Cs2CuCl4 [Pnma]
functional: r2SCAN+D3
volume per atom: 32.1 Å3/atom
measured: volume 32.86 Å³/atom (diffraction)

Mo2S3 [P2_1/m]
functional: r2SCAN meta-GGA
volume per atom: 16.7 Å3/atom
measured: volume 16.48 Å³/atom (diffraction)